Calculated properties

formula & symmetry & case & method & result & measured \\
\hline
PbHfMoO6 & F-43m & on the lattice of BaHfMoO6 & PET-MAD-S 1.6 (machine-learned potential) & lowest optical phonon frequency at Γ (imaginary shown as negative) -108.7 1/cm & - \\
ordered Si$_{0.5}$Ge$_{0.5}$ & P2$_{1}$/m & (001) in-plane biaxial strain of +1% & DFT (PBEsol) & lowest optical phonon frequency at Γ (imaginary shown as negative) 79.64 1/cm & - \\
zinc-blende AlP & - & -1.6% [110] uniaxial strain & DFT (PBEsol) & lowest optical phonon frequency at Γ (imaginary shown as negative) 436.5 1/cm; average high-frequency dielectric constant 8.334; n$_{avg}$ (long-wavelength limit, mean over directions) 2.887 & unstrained AlP (F-43m): electronic permittivity = 7.54; unstrained AlP (zincblende, F-43m): refractive index = 3 (298 K) \\
ordered Zr$_{0.25}$Hf$_{0.75}$Si & Pmmm & - & PET-MAD-S 1.6 (machine-learned potential) & lowest optical phonon frequency at Γ (imaginary shown as negative) -64.71 1/cm & - \\
RuIrGeSi & P4mm & -1% biaxial strain in the (001) plane & SevenNet-l3i5 (machine-learned potential) & lowest optical phonon frequency at Γ (imaginary shown as negative) -44.34 1/cm & - \\
1T-HfSe2 & P-3m1 & - & DFT-LDA & lowest optical phonon frequency at Γ (imaginary shown as negative) 103.9 1/cm & - \\
ordered Mg$_{0.4}$Zn$_{0.6}$O & R3m & - & MACE-MPA-0 (machine-learned potential) & lowest optical phonon frequency at Γ (imaginary shown as negative) 62.93 1/cm & - \\
SnSi2C3 & I-4m2 & - & DFT-LDA & lowest optical phonon frequency at Γ (imaginary shown as negative) 199.0 1/cm & - \\